Computed values

We ran PBE on Zn<sub>2</sub>HgCd<sub>3</sub>Te<sub>6</sub> in P3m1, #156 and found that its D<sub>calc</sub> is 5.811 g cm⁻³, its average nearest-neighbor distance is 2.778 Å, its unit-cell parameter a is 4.572 Å, its c-axis lattice parameter is 22.64 Å and its Te-site bond length averaged over the 4 nearest neighbours is 2.812 Å.
As measured, SnNi3 (Pm-3m) has a = 3.734 Å (single crystal, single-crystal X-ray diffraction). When L12 SnNi3 in Pm-3m is calculated with PBE, the D<sub>calc</sub> is 9.435 g cm⁻³, the average nearest-neighbor distance is 2.637 Å, the unit-cell parameter a is 3.730 Å and the Sn-site bond length averaged over the 12 nearest neighbours is 2.637 Å.
We ran PBE on Be<sub>3</sub>CaO<sub>4</sub> in P-62c, #190 and found that its D<sub>calc</sub> is 2.721 g cm⁻³, its average nearest-neighbor distance is 1.690 Å, its unit-cell parameter a is 4.584 Å, its c-axis lattice parameter is 8.796 Å and its Ca-site bond length averaged over the 17 nearest neighbours is 2.830 Å.
We ran r2SCAN on GeSc2SeTe3 in Imm2 and found that its D<sub>calc</sub> is 5.280 g cm⁻³, its average nearest-neighbor distance is 2.793 Å, its unit-cell parameter a is 5.773 Å, its unit-cell parameter b is 5.817 Å, its c-axis lattice parameter is 11.69 Å and its average distance from the Sc site to the atoms in its nearest-neighbour shell is 2.878 Å.
We ran PBE on Cd<sub>2</sub>AgRh in Fm-3m, #225 and found that its D<sub>calc</sub> is 10.09 g cm⁻³, its average nearest-neighbor distance is 2.856 Å, its unit-cell parameter a is 6.595 Å and its Rh-site bond length averaged over the 8 nearest neighbours is 2.856 Å.
We ran PBE on Ti<sub>2</sub>MoHfO<sub>8</sub> in P422, #89 and found that its D<sub>calc</sub> is 6.700 g cm⁻³, its average nearest-neighbor distance is 1.935 Å, its unit-cell parameter a is 5.037 Å, its c-axis lattice parameter is 4.866 Å and its Mo-site bond length averaged over the 8 nearest neighbours is 2.149 Å.
We ran r2SCAN on IrPbPAs in P3m1, #156 and found that its D<sub>calc</sub> is 8.368 g cm⁻³, its average nearest-neighbor distance is 2.418 Å, its unit-cell parameter a is 3.730 Å, its c-axis lattice parameter is 8.320 Å and its Ir-site bond length averaged over the 4 nearest neighbours is 2.282 Å.
When SnTi<sub>2</sub>BaO<sub>6</sub> in Fm-3m, #225 is calculated with PBEsol, the D<sub>calc</sub> is 6.059 g cm⁻³, the average nearest-neighbor distance is 2.135 Å, the unit-cell parameter a is 7.888 Å and the Ba-site bond length averaged over the 12 nearest neighbours is 2.789 Å.
When TiMoC in P31m is calculated with PBEsol, the D<sub>calc</sub> is 7.021 g cm⁻³, the average nearest-neighbor distance is 2.094 Å, the unit-cell parameter a is 5.177 Å, the c-axis lattice parameter is 4.763 Å and the Ti-site bond length averaged over the 3 nearest neighbours is 2.096 Å.
In experiments on Sr2RhO4 (I4/mmm), a = 3.85, c = 12.9 Å (K2MgF4 type). When distrontium rhodate in I4/mmm, #139 is calculated with PBEsol, the D<sub>calc</sub> is 6.040 g cm⁻³, the average nearest-neighbor distance is 2.101 Å, the unit-cell parameter a is 3.870 Å, the c-axis lattice parameter is 12.56 Å and the Rh-site bond length averaged over the 6 nearest neighbours is 1.969 Å.
We ran PBE on La4P2O3 in P-6m2 and found that its D<sub>calc</sub> is 5.555 g cm⁻³, its average nearest-neighbor distance is 2.575 Å, its unit-cell parameter a is 7.610 Å, its c-axis lattice parameter is 3.966 Å and its O-site bond length averaged over the 4 nearest neighbours is 2.533 Å.
Measurements on SiS2 (orthorhombic, Ibam) find a density of 2.02 g/cm³. We ran PBEsol on silicon disulfide in P4<sub>2</sub>/mnm, #136 and found that its D<sub>calc</sub> is 2.976 g cm⁻³, its average nearest-neighbor distance is 2.233 Å, its unit-cell parameter a is 5.563 Å, its c-axis lattice parameter is 3.326 Å and its Si-site bond length averaged over the 6 nearest neighbours is 2.303 Å.
We ran PBEsol on CoTa in P-6m2, #187 and found that its D<sub>calc</sub> is 14.14 g cm⁻³, its average nearest-neighbor distance is 2.620 Å, its unit-cell parameter a is 2.813 Å, its c-axis lattice parameter is 4.111 Å and its Ta-site bond length averaged over the 6 nearest neighbours is 2.620 Å.
When ZnCd<sub>3</sub>Se<sub>4</sub> in Cm, #8 is calculated with LDA, the D<sub>calc</sub> is 5.768 g cm⁻³, the average nearest-neighbor distance is 2.513 Å, the unit-cell parameter a is 13.88 Å, the unit-cell parameter b is 4.168 Å, the c-axis lattice parameter is 7.255 Å and the angle β between the conventional lattice vectors a and c is 99.82 deg.
We ran LDA on Zr<sub>2</sub>CaSrO<sub>6</sub> in P4/mmm, #123 and found that its D<sub>calc</sub> is 4.960 g cm⁻³, its average nearest-neighbor distance is 2.209 Å, its unit-cell parameter a is 5.772 Å, its c-axis lattice parameter is 4.081 Å and its Zr-site bond length averaged over the 6 nearest neighbours is 2.041 Å.
We ran rev-vdW-DF2 on NiZnPBr in R3m and found that its D<sub>calc</sub> is 5.741 g cm⁻³, its average nearest-neighbor distance is 2.460 Å, its unit-cell parameter a is 3.468 Å, its c-axis lattice parameter is 19.58 Å and its Ni-site bond length averaged over the 9 nearest neighbours is 2.800 Å.
We ran PBEsol on scandium arsenide in P6<sub>3</sub>/mmc, #194 (wurtzite-type initial configuration) and found that its D<sub>calc</sub> is 4.074 g cm⁻³, its average nearest-neighbor distance is 2.656 Å, its unit-cell parameter a is 4.601 Å, its c-axis lattice parameter is 5.331 Å and its shortest distance between scandium and a neighbouring atom is 2.656 Å.
We ran PBE+D3(BJ) on BiTaC2 in P63mc and found that its D<sub>calc</sub> is 9.429 g cm⁻³, its average nearest-neighbor distance is 2.126 Å, its unit-cell parameter a is 3.447 Å and its Bi-site bond length averaged over the 3 nearest neighbours is 2.307 Å.
When 2H-WSSe is calculated with PBE+D3(BJ), the D<sub>calc</sub> is 8.794 g cm⁻³, the average nearest-neighbor distance is 2.452 Å, the unit-cell parameter a is 3.216 Å, the c-axis lattice parameter is 12.44 Å and the W-site bond length averaged over the 6 nearest neighbours is 2.472 Å.
As measured, KI (Fm-3m) has a density of 3.07 g/cm³. When B2 potassium iodide is calculated with PBE, the D<sub>calc</sub> is 3.375 g cm⁻³, the average nearest-neighbor distance is 3.757 Å, the unit-cell parameter a is 4.339 Å and the K-site bond length averaged over the 8 nearest neighbours is 3.757 Å.
When Sn<sub>2</sub>FeMgH<sub>6</sub> in Amm2, #38 is calculated with PBE, the D<sub>calc</sub> is 4.533 g cm⁻³, the average nearest-neighbor distance is 1.686 Å, the unit-cell parameter a is 5.359 Å, the unit-cell parameter b is 3.219 Å, the c-axis lattice parameter is 13.74 Å and the Fe-site bond length averaged over the 4 nearest neighbours is 1.661 Å.
We ran PBE on WV<sub>2</sub>C<sub>3</sub> in I4/mmm, #139 and found that its D<sub>calc</sub> is 9.257 g cm⁻³, its average nearest-neighbor distance is 2.061 Å, its unit-cell parameter a is 3.016 Å, its c-axis lattice parameter is 12.69 Å and its V-site bond length averaged over the 6 nearest neighbours is 2.123 Å.
We ran r2SCAN+rVV10 on MoPdTe<sub>4</sub> in P2/m, #10 and found that its D<sub>calc</sub> is 7.664 g cm⁻³, its average nearest-neighbor distance is 2.703 Å, its unit-cell parameter a is 5.882 Å, its unit-cell parameter b is 3.715 Å, its c-axis lattice parameter is 7.083 Å and its angle β between the conventional lattice vectors a and c is 93.73 deg.
When NiGeSTe in R3m is calculated with PBEsol, the D<sub>calc</sub> is 6.709 g cm⁻³, the average nearest-neighbor distance is 2.505 Å, the unit-cell parameter a is 3.681 Å, the c-axis lattice parameter is 18.41 Å and the Ni-site bond length averaged over the 3 nearest neighbours is 2.414 Å.
When Hg<sub>2</sub>CdS<sub>3</sub> in Imm2, #44 is calculated with PBEsol, the D<sub>calc</sub> is 6.676 g cm⁻³, the average nearest-neighbor distance is 2.535 Å, the unit-cell parameter a is 4.155 Å, the unit-cell parameter b is 12.45 Å, the c-axis lattice parameter is 5.864 Å and the S-site bond length averaged over the 4 nearest neighbours is 2.542 Å.
When Mg<sub>4</sub>SeTe<sub>3</sub> in P-6m2, #187 is calculated with PBEsol, the D<sub>calc</sub> is 4.763 g cm⁻³, the average nearest-neighbor distance is 2.888 Å, the unit-cell parameter a is 4.089 Å, the c-axis lattice parameter is 13.46 Å and the Mg-site bond length averaged over the 8 nearest neighbours is 3.016 Å.
We ran PBE on Sn<sub>3</sub>GeO<sub>8</sub> in Cmmm, #65 and found that its D<sub>calc</sub> is 6.491 g cm⁻³ and its average nearest-neighbor distance is 1.996 Å.
When SnGeS<sub>2</sub> in Pmn2<sub>1</sub>, #31 is calculated with rev-vdW-DF2, the D<sub>calc</sub> is 4.662 g cm⁻³, the average nearest-neighbor distance is 2.554 Å, the unit-cell parameter a is 3.853 Å, the unit-cell parameter b is 10.92 Å, the c-axis lattice parameter is 4.324 Å and the S-site bond length averaged over the 3 nearest neighbours is 2.574 Å.
When RuVN in I-4m2, #119 is calculated with r2SCAN, the D<sub>calc</sub> is 8.479 g cm⁻³, the average nearest-neighbor distance is 1.990 Å, the unit-cell parameter a is 4.026 Å, the c-axis lattice parameter is 8.022 Å and the V-site bond length averaged over the 3 nearest neighbours is 1.996 Å.
When In2PAs in Pmn21 is calculated with PBEsol, the D<sub>calc</sub> is 5.207 g cm⁻³, the average nearest-neighbor distance is 2.567 Å, the unit-cell parameter a is 4.222 Å, the unit-cell parameter b is 7.314 Å, the c-axis lattice parameter is 6.929 Å and the In-site bond length averaged over the 4 nearest neighbours is 2.591 Å.
In the lab, unstrained YN (Fm-3m) shows a density of 5.89 g/cm³ (X-ray density). We ran PBE on B1 yttrium mononitride (-0.8% uniaxial strain parallel to [110]) and found that its D<sub>calc</sub> is 5.852 g cm⁻³, its average nearest-neighbor distance is 2.440 Å, its shortest N–X distance (X in the first shell) is 2.440 Å, its largest N–ligand distance in the first coordination shell is 2.452 Å and its avg. transverse strain ε<sub>T</sub> is 0.157 %.
Measurements on unstrained Na3As (hexagonal, P63/mmc) find a density of 2.328 g/cm³. When sodium arsenide in Fm-3m, #225 (-1% uniaxial strain parallel to [110]) is calculated with PBEsol, the D<sub>calc</sub> is 2.711 g cm⁻³, the average nearest-neighbor distance is 3.053 Å, the shortest As–X distance (X in the first shell) is 3.052 Å, the largest As–ligand distance in the first coordination shell is 3.066 Å and the avg. transverse strain ε<sub>T</sub> is 0.323 %.